tetragonal CaSi2: theory against experiment

Band gap: calculated: v2-sregTM 0.00 eV; WC 0.00 eV; mTASK 0.00 eV; DFT (LDA) 0.00 eV; vdW-DF-C09 0.00 eV; DFT-HSE06 0.00 eV; optB86b-vdW 0.00 eV; PBEsol+D3(BJ) 0.00 eV; DFT-PBEsol 0.00 eV; HISS 0.00 eV; TPSS 0.00 eV; DFT-r2SCAN 0.00 eV; DFT-PBE 0.00 eV; revPBE 0.00 eV | expt.: 0 eV (a metal, no gap)
Lattice constant a: calculated: DFT-PBE 4.291 Å; DFT-PBEsol 4.223 Å; DFT-r2SCAN 4.262 Å | expt.: 4.283 Å (α-ThSi2 type, high-pressure high-temperature synthesised form, X-ray diffraction)
Superconducting temperature: calculated: anisotropic Eliashberg theory in PBEsol 0.6 K; isotropic Eliashberg theory in PBEsol 0.5 K | expt.: 1.58 K